crystal & space group & case & expt. & theory & remark & result \\
\hline
Ag2CuSn & P21/m, #11 & - & - & DFT (PBEsol) & - & enthalpy of formation 0.00 eV atom⁻¹ \\
CSi7 & R3, #146 & - & - & WC & - & DOS within ~0.4 eV of EF 0.159 states/eV per atom \\
fluorite-type LuH2 & Fm-3m, #225 & neutral hydrogen vacancy (V_H), H-rich environment, 24 atoms per supercell & - & r2SCAN meta-GGA & - & E_form 1.46 eV \\
3R-WS2 & R3m, #160 & ultrathin sheet, 1L nanosheet & - & rev-vdW-DF2 & - & CBM depth below vacuum 3.99 eV \\
defect chalcopyrite ZnGa2Se4 & I-4, #82 & - & - & MACE-MPA-0 (machine-learned potential) & - & atomic volume 25.4 Å³/atom \\
CoRuSi4 & P4/mmm, #123 & - & - & r2SCAN meta-GGA & - & theoretical VBM–CBM gap 0.00 eV \\
CsPbIClBr & Pmmm & - & - & PBEsol+D3 & doubtful: it includes the strain energy of another functional's geometry & energy relative to the composition-weighted average of CsPbCl2Br and CsPbI2Br in their P4/mmm forms 11.50 meV per atom \\
α-PbO2-type GeO2(010) slab & Pbcn, #60 & 13.5 Å thick & bulk GeO2 (rutile, P42/mnm): band gap 4.68 eV (10 K, optical absorption) & WC & - & theoretical VBM–CBM gap 1.12 eV \\